Task: estimate the r²SCAN result for V6As5P (P-62m).
Answer: DOS near EF (about ±0.4 eV) 0.663 states/eV per atom

Task: estimate the PET-OMAD-S+D3(BJ) (machine-learned potential) result for Al4TeSeS2 (P3m1) (0% unlike-species pairs, P3m1 ordering).
Answer: ΔEf -0.60 eV/atom

Task: estimate the GGA-PBE result for Sn2As2O7 (P21/c).
Answer: ΔEf -1.07 eV/atom

Task: estimate the GGA-PBEsol result for ScInO3 (R3c) (-1% (10-10) biaxial strain) (remark: without LO-TO splitting).
Answer: highest phonon wavenumber at q = 0 (without LO–TO splitting) 632 cm⁻¹

Task: estimate the r²SCAN result for HfZr5N6 (C2/m).
Answer: lattice parameter along the a axis 16.83 Å, unit-cell edge length b 3.231 Å, cell parameter along the c axis 5.606 Å, ρ_calc 8.305 g/cm³, mean NN distance 2.269 Å and lattice parameter β (conventional cell) 109.5 °

Experimentally, unstrained AlSb (F-43m) has a density of 4.26 g/cm³ (300 K).
Task: estimate the GGA-PBE result for AlSb (F-43m) (-1.2% biaxial strain in the (001) plane).
Answer: ρ_calc 4.136 g/cm³, mean NN distance 2.687 Å, d_min(Al–first shell) 2.687 Å, distance from Al to its farthest first-shell neighbor 2.687 Å and out-of-plane strain ε⊥ for the (001) orientation 1.118 %

As measured, ZrN (Fm-3m) has a C44 of 138 GPa (rock salt), a Poisson's ratio of 0.22 (sound velocity) and a Debye temperature of 515 K (calorimetric, heat capacity).
Task: estimate the GGA-PBE result for rock-salt ZrN (Fm-3m).
Answer: elastic stiffness coefficient c44 118.4 GPa, Poisson's ratio (Hill) 0.244, polycrystalline longitudinal elastic wave velocity vl 7.811 km/s, shear sound speed (polycrystalline) 4.544 km/s and Debye characteristic temperature from elastic data 651.9 K

Task: estimate the PET-OMat-S (machine-learned potential) result for Y2GaN3 (I4/mmm) (remark: without LO-TO splitting).
Answer: highest phonon wavenumber at q = 0 (without LO–TO splitting) 694 cm⁻¹

Q: What does r²SCAN give for RhSi (P21/c) (-1.5% biaxial strain in the (100) plane, other dimensions held)?
A: The calculated electronic band gap is 0.00 eV.

Experiment gives GeSe2 (P21/c) a band gap of 2.5 eV (crystalline).
Q: What does HSE06@PBE give for GeSe2 (Ibam)?
A: The calculated Eg^dir is 1.741 eV.

Measurements on unstrained FeGe2 (tetragonal Al2Cu type, I4/mcm) find an ordered moment of 1.2 μB (for Fe).
Q: What does GGA-PBE give for FeGe2 (Fmmm) (+1% biaxial strain in the (001) plane)?
A: The DOS near EF (about ±0.4 eV) is 0.441 states/eV per atom and the maximum local spin moment is 1.355 μB.

Q: What does PBE+D3(BJ) give for Ge3Si3N8 (Imm2)?
A: The harmonic mean of the directional hole effective masses is 0.778 m_e.